Calculated properties

Within r2SCAN, from the optical spectrum, TaNbS4 (space group P-3m1) is found to have a plasma frequency of the conduction electrons of 4.45 eV.
TiHfS4 (space group P-3m1) was studied in an independent-particle absorption spectrum (r2SCAN+D4, shifted to HSE06's gap), where its independent-particle electronic dielectric constant equals 9.88, its static birefringence Δn (IPA) equals 0.639, its index of refraction n(λ → ∞) at the independent-particle level equals 3.14 and its calculated absorption onset relative to the band gap equals 0.16 eV.
Within r2SCAN meta-GGA, LiBF4 (space group I-4) is found to have an atomic volume of 14.7 A^3/atom. In experiments on LiBF4 (P3121), the volume is 12.67 Å³/atom (200 K, diffraction).
Within r2SCAN meta-GGA, LiBa2Au (space group P63/mmc) is found to have a formation energy per atom of -0.42 eV atom⁻¹.